PBE+D3 run on ferroelectric lithium niobate (#161) finished: static dielectric constant = 36.7; vs measured: static permittivity 28 (single crystal, 298 K, component along modulating field)
PBE+D3 run on KTP-type thallium titanyl phosphate (remark: D3 may have made this false) finished: static dielectric constant = 32.5
DFT-r2SCAN run on LiI (Fm-3m) finished: static dielectric constant = 18.8; vs measured: static permittivity 16.85
r²SCAN+D4 run on zinc-blende boron phosphide finished: static dielectric constant = 8.8; vs measured: static permittivity 11
PBE+D3 run on orthorhombic yttrium orthoaluminate finished: static dielectric constant = 17.3; vs measured: static permittivity 16 (orthorhombic, at 1 MHz)
PBE+D3 run on rock-salt calcium sulfide finished: static dielectric constant = 11.3; vs measured: static permittivity 9.3
r²SCAN+D4 run on rock-salt rubidium bromide finished: static dielectric constant = 4.7; vs measured: static permittivity 4.51 (4.2 K)
PBE+D3 run on ZnWO4 (zinc tungstate) (#13) finished: static dielectric constant = 19.2; vs measured: static permittivity 15 (microwave permittivity)
r²SCAN+rVV10 run on Ba(N3)2 (P21/m) finished: static dielectric constant = 6.7; vs measured: static permittivity 7.7
PBE+D3 run on rock-salt magnesium oxide finished: static dielectric constant = 10.1; vs measured: static permittivity 9.65 (periclase, at 1 MHz)
RPBE run on SrGa2S4 (Fddd) finished: static dielectric constant = 10.3; vs measured: static permittivity 14 (orthorhombic)
r²SCAN+D3 run on beta-cadmium diphosphide finished: static dielectric constant = 10.6
RPBE run on BaMnO3 (barium manganite) (#186) finished: static dielectric constant = 29.3
DFT-PBEsol run on perovskite rubidium manganese fluoride (#221) finished: static dielectric constant = 9.7; vs measured: static permittivity 8 (298 K, approximate, 100 Hz to 10 MHz, bridge method)
DFT (LDA) run on HgSb4S8 (C2/c) finished: static dielectric constant = 79.5; vs measured: static permittivity 105 (livingstonite, along c, 295 K, at 10 GHz, varies 90-125 between specimens)
HSEsol run on orthorhombic CuGeO3 (Pmma) finished: static dielectric constant = 6.5
revPBE run on zinc-blende copper(I) chloride (#216) finished: static dielectric constant = 11.0; vs measured: static permittivity 7.5 (zincblende, clamped)
revPBE+D3 run on geikielite (magnesium titanate) (#148) finished: static dielectric constant = 18.7; vs measured: static permittivity 16 (ceramic, at 1 MHz)
HSEsol run on CsCl-type thallium bromide finished: static dielectric constant = 55.9; vs measured: static permittivity 30.3 (298 K, at 1 kHz-10 MHz)
r²SCANh run on double perovskite Ca2AlNbO6 finished: static dielectric constant = 23.0; vs measured: static permittivity 27 (ceramic, at 7.02 GHz)
PBE+D3 run on PrAlO3 (R-3c) finished: static dielectric constant = 24.3; vs measured: static permittivity 23.2 (at microwave frequency)
DFT-PBEsol run on zincospiroffite (Zn2Te3O8) finished: static dielectric constant = 18.3; vs measured: static permittivity 16.2 (monoclinic, ceramic, microwave)
revPBE+D3 run on BaFeF4 (#36) finished: static dielectric constant = 13.7
HSE06+D3 run on BiMg2VO6 (#62) finished: static dielectric constant = 12.0
DFT-r2SCAN run on Li2B4O7 (I41cd) finished: static dielectric constant = 6.1; vs measured: static permittivity 8.2 (single crystal, surface-wave substrate)
PBE+U run on Ba3NiTa2O9 (barium nickel tantalate) (#164) finished: static dielectric constant = 32.6; vs measured: static permittivity 23 (polycrystal, microwave permittivity)
r²SCAN+rVV10 run on (NH4)6Sb4(SO4)3F12 (#143) finished: static dielectric constant = 8.0; vs measured: static permittivity 7.6 (single crystal, along a, independent of temperature)
B3LYP run on chalcopyrite zinc silicon phosphide (#122) finished: static dielectric constant = 10.8; vs measured: static permittivity 11.52 (average over crystal directions)
r²SCAN+D3 run on aragonite CaCO3 (Pnma) finished: static dielectric constant = 8.7; vs measured: static permittivity 8.67 (aragonite, at 1 MHz)
DFT-HSE06 run on BaSi2O5 (barium disilicate) (#62) finished: static dielectric constant = 8.2; vs measured: static permittivity 6.7 (polycrystal, 92% dense, Hakki-Coleman resonator)
DFT-r2SCAN run on spinel ZnGa2O4 (Fd-3m) finished: static dielectric constant = 10.5; vs measured: static permittivity 9.8 (spinel, ceramic)
PBE0 run on 1T-zirconium disulfide (#164) finished: static dielectric constant = 25.6; vs measured: static permittivity 34.5 (in the basal plane, infrared reflectivity)